{"formula": "α-Sr2VO4", "xc": "DFT-HSE06", "computed minimum direct energy gap [eV]": 2.63, "theoretical density [g/cc]": 5.20, "formation energy ΔEcp relative to the most competing phases [meV per atom]": -16, "lab value": "Sr2VO4 (I4/mmm): band gap = 0.2 eV (film, optical conductivity)"}
{"formula": "rhombohedral AlC2N", "sg": "#166", "xc": "DFT-r2SCAN", "ΔEf [eV atom⁻¹]": 0.44}
{"formula": "tetragonal Ti3AuSb5", "sg": "#123", "xc": "r2SCAN+rVV10", "largest atomic magnetic moment [Bohr magnetons]": 0.50, "volume magnetization μ0M [T]": 0.09, "magnitude of the spin polarization at the Fermi level [%]": 27, "energy gain of the FM state over the most stable alternative spin configuration [meV per magnetic atom]": 7}
{"formula": "triclinic TiWO5", "sg": "#2", "xc": "DFT-r2SCAN", "computed energy band gap [eV]": 2.43}
{"formula": "orthorhombic TaGa2Ge2", "sg": "#51", "xc": "DFT-r2SCAN", "ΔEf [eV atom⁻¹]": -0.10}
{"formula": "cubic ScTa3N6", "sg": "#206", "xc": "r2SCANh", "ΔEf [eV atom⁻¹]": -1.47}
{"formula": "cubic HfMn3N", "sg": "#221", "xc": "DFT-r2SCAN", "V/N [Å^3/atom]": 13.2}
{"formula": "monoclinic Mg2Fe2Se5", "sg": "#13", "xc": "r2SCAN+rVV10", "ΔEf [eV atom⁻¹]": -0.81}